InGaPSb (space group Pmm2), +2% biaxial strain in the (100) plane / PET-OMat-S (machine-learned potential) / energy relative to the unstrained cell 6.455 meV/atom / mean in-plane stress, positive in tension 1.806 GPa
CdI2-type PtO$_2$ / vdW-DF3-opt1 / volume 11 Å³ per atom
orthorhombic Li$_2$AgF$_3$ (space group #71) / r2SCAN+SOC / hole mass (harmonic mean over directions) 1.553 m_e
PdCu2 (space group Fd-3m) / GGA-PBEsol / density of states within about 0.2 eV of the Fermi level 0.345 states/eV per atom
hexagonal BaF$_2$ (space group #189) / GGA-PBEsol / formation energy -3.9 eV per atom; vs experiment: BaF2 (Fm-3m): formation enthalpy -1207.1 kJ/mol (298 K)
trigonal La$_2$CN$_2$O$_2$ (space group #164) / HSE06 / calculated smallest direct gap 5.098 eV
cubic Mg$_3$ZnO$_4$ (space group #221), -1.5% [111] uniaxial strain / QSGW / calculated band gap 6.3 eV
tetragonal RbMgTlF$_4$ (space group #107), under biaxial strain of -2.4% in the (001) plane / r²SCAN (remark: without LO-TO splitting) / highest zone-center phonon 517 cm⁻¹
tetragonal NaBHfO$_4$ (space group #82) / GGA-PBEsol (remark: without LO-TO splitting) / highest zone-center phonon 936 cm⁻¹
Cu3Si4 (space group I4/mmm) / GGA-PBEsol / formation energy 0.2 eV per atom
Ni$_2$SiO$_4$ spinel, under biaxial strain of +0.8% in the (110) plane / r²SCAN / volume 9 Å³ per atom; vs experiment: unstrained Ni2SiO4 (Fd-3m): volume 9.30 Å³/atom (296 K, diffraction)
CdZn3S2Se2 (space group R3m) / GGA-PBEsol (remark: doubtful) / mean electronic relative permittivity 6.970 / long-wavelength refractive index (mean over directions) 2.640
trigonal Cd$_2$OS (space group #156), P = 2 GPa / SevenNet-l3i5 (machine-learned potential) / lowest optical phonon at the zone centre (negative if imaginary) 40.09 cm⁻¹
PdAuNiIn (space group Pmmm) / BLYP / density of states within about 0.2 eV of the Fermi level 0.281 states/eV per atom / mean Fermi velocity 3.841 10⁵ m/s
hexagonal Ba$_2$SrCl$_6$ (space group #189) / r²SCAN (remark: without LO-TO splitting) / highest zone-center phonon 229 cm⁻¹
rhombohedral Sc$_2$SeP (space group #166) / r²SCAN / density 4.231 g/cm³ / mean distance to the nearest neighbour 2.655 Å / lattice constant a 3.790 Å / lattice constant c 18.91 Å / mean distance from the P site to its 6 nearest neighbours 2.611 Å
rhombohedral NaFePb$_2$O$_6$ (space group #146) / r2SCAN+rVV10 / volume 13 Å³ per atom
monoclinic HfTa$_4$ (space group #12) / MACE-MPA-0 (machine-learned potential) / lowest optical phonon at the zone centre (negative if imaginary) 53.45 cm⁻¹
ScI3 (space group R-3), -1.5% biaxial strain in the (0001) plane / r2SCAN+D3(BJ) / energy relative to the unstrained cell 2.476 meV/atom / mean in-plane stress, positive in tension -0.712 GPa
monoclinic MgPb$_2$SnS$_4$ (space group #10), -1.2% [100] uniaxial strain / r²SCAN / energy relative to the unstrained cell 0.663 meV/atom / uniaxial stress, positive in tension -0.770 GPa
tetragonal ScZrFeCo (space group #99) / r²SCAN / density of states within about 0.4 eV of the Fermi level 0.431 states/eV per atom / highest zone-centre vibration of the computed cell 309.9 cm⁻¹
rhombohedral ZnS (space group #160), using the ZnSe cell parameters / r²SCAN (remark: without LO-TO splitting) / highest zone-center phonon 288 cm⁻¹; vs experiment: unstrained ZnS (F-43m): highest zone-centre phonon 277 cm⁻¹ (Raman scattering at room temperature)
rhombohedral LaPd$_2$Au (space group #166) / GGA-PBEsol / volume 21 Å³ per atom
orthorhombic Rb$_2$PdF$_2$Br$_2$ (space group #25) / GGA-PBEsol / formation energy -1.7 eV per atom